{"compound": "rhombohedral InGaO3", "space_group": "No. 161", "system": "+1.6% biaxial strain in the (0001) plane", "method": "GW (G0W0@PBE)", "calculated band gap [eV]": 2.8, "expt.": "unstrained InGaO3 (β-Ga2O3 type, C2/m): band gap 3.3 eV (approximate)"}
{"compound": "gamma-Si3N4", "space_group": "No. 227", "system": "at 16 GPa", "method": "PET-OMat-S (machine-learned potential)", "volume [Å³/atom]": 8, "expt.": "Si3N4 (P63/m) at ambient pressure: volume 10.40 Å³/atom (295 K, diffraction)"}
{"compound": "cubic Sr7CaZr8O24", "space_group": "No. 221", "method": "MACE-MPA-0 (machine-learned potential)", "remark": "without LO-TO splitting", "highest zone-center phonon frequency [cm-1]": 816}
{"compound": "Sr2TiBiO6", "space_group": "P4/mmm", "method": "SevenNet-0 (machine-learned potential)", "bulk modulus [GPa]": 137}
{"compound": "monoclinic AlNbO4", "space_group": "No. 14", "method": "DFT-PBE", "remark": "doubtful: it includes the strain energy of another functional's geometry", "formation energy [eV/atom]": -2.6}
{"compound": "tetragonal ErNi2Si2", "space_group": "No. 139", "system": "+3% biaxial strain in the (100) plane", "method": "DFT-PBEsol", "volume [Å³/atom]": 15, "expt.": "unstrained ErNi2Si2 (I4/mmm): volume 14.84 Å³/atom (295 K, diffraction)"}
{"compound": "orthorhombic GaAlPSb", "space_group": "No. 25", "method": "PET-OMat-S+D3(BJ) (machine-learned potential)", "formation energy [eV/atom]": -0.2}
{"compound": "cubic ordered InSb0.75P0.25", "space_group": "No. 215", "method": "MACE-MPA-0 (machine-learned potential)", "shear modulus (Hill average) [GPa]": 17.89, "Young's modulus (Hill average) [GPa]": 47.28, "elastic constant C11 [GPa]": 57.99, "elastic constant C12 [GPa]": 37.27, "elastic constant C44 [GPa]": 25.78, "Poisson's ratio (Hill average)": 0.322}
{"compound": "alpha-quartz SiO2", "system": "+3% uniaxial strain along [1-100]", "method": "DFT-PBE", "energy relative to the unstrained cell [meV/atom]": 2.838, "uniaxial stress, positive in tension [GPa]": 2.361}
{"compound": "Fe2PtPd", "space_group": "Cmmm", "system": "at 8 GPa", "method": "DFT (LDA)", "calculated band gap [eV]": 0.0}
{"compound": "orthorhombic Y2Pd8GaAl", "space_group": "No. 65", "method": "DFT-PBEsol", "formation energy [eV/atom]": -0.8}
{"compound": "fluorite-type MgF2", "system": "-3% uniaxial strain along [110]", "method": "DFT-PBE", "density [g/cm³]": 3.345, "mean distance to the nearest neighbour [Å]": 2.117, "shortest distance from F to its first shell of neighbours [Å]": 2.117, "longest distance from F to its first shell of neighbours [Å]": 2.200, "mean transverse strain [%]": 1.492, "expt.": "unstrained MgF2 (sellaite, P42/mnm): density 3.148 g/cm³ (artificial material)"}
{"compound": "trigonal ordered Cd0.5Hg0.5S", "space_group": "No. 156", "system": "-2% uniaxial strain along [0001]", "method": "Stillinger-Weber (force field)", "energy relative to the unstrained cell [meV/atom]": 2.974, "uniaxial stress, positive in tension [GPa]": -1.892}
{"compound": "cubic SrVO3", "space_group": "No. 221", "system": "-1.5% biaxial strain in the (110) plane", "method": "PET-OMat-S (machine-learned potential)", "energy relative to the unstrained cell [meV/atom]": 5.177, "mean in-plane stress, positive in tension [GPa]": -4.756}
{"compound": "rhombohedral MgFeO2", "space_group": "No. 166", "system": "+1.6% biaxial strain in the (0001) plane", "method": "DFT-PBEsol", "density of states within about 0.2 eV of the Fermi level [states/eV per atom]": 0.441, "mean Fermi velocity [10⁵ m/s]": 2.127, "spin polarisation near the Fermi level [%]": -100, "largest spin moment on one atom [μB]": 3.485, "energy relative to the unstrained cell [meV/atom]": 4.095, "mean in-plane stress, positive in tension [GPa]": 4.611}
{"compound": "Sb2SeTe2", "system": "nanosheet, +0.5% biaxial strain in its plane", "method": "DFT-PBE", "remark": "doubtful", "electron affinity [eV]": 4.8}